PET-MAD-S 1.6+D3(BJ) (machine-learned potential) gives Al8AsP7 (space group F-43m) a GH of 47.00 GPa, an isotropic Young's modulus in the Voigt–Reuss–Hill (VRH) scheme of 118.0 GPa, a stiffness matrix element C11 of 122.1 GPa, a stiffness matrix element C12 of 59.72 GPa, a stiffness matrix element C44 of 61.85 GPa and a Poisson's ratio (Voigt–Reuss–Hill average) of 0.256.
r2SCAN+D3(BJ) predicts that CaS2 (space group Immm) has a heat of formation of -1.59 eV atom⁻¹.
DFT (PBEsol) predicts that CdSSeZn (space group Cm) (ε_biax = +0.5% in the (001) plane) (remark: doubtful) has an average high-frequency dielectric constant of 6.825 and a directionally averaged long-wavelength refractive index of 2.612.
B3LYP predicts that CaF8Y2 (space group C2/m) has a theoretical electronic band gap of 9.35 eV.
r2SCAN meta-GGA gives S2Si (space group C2221) (remark: without LO-TO splitting) a top zone-centre optical mode of 564 cm^-1. In the lab, S2Si (bulk chain structure of edge-sharing tetrahedra, Ibam) shows a highest zone-centre phonon of 630 cm⁻¹ (Raman).
WC gives Nb3CN2 (space group P-62m) (remark: doubtful: it includes the strain energy of another functional's geometry) a heat of formation of -1.00 eV atom⁻¹.
DFT-LDA gives H4SnP2F2 (space group C2/m) (-3% biaxial strain in the (001) plane) an E_strained − E_unstrained of 6.711 meV per atom and a mean biaxial stress (tension positive) of -2.670 GPa.
PET-OMAD-S (machine-learned potential) gives Cs4PbSb4Sn (space group I222) an average volume per atom of 46.3 Å^3/atom.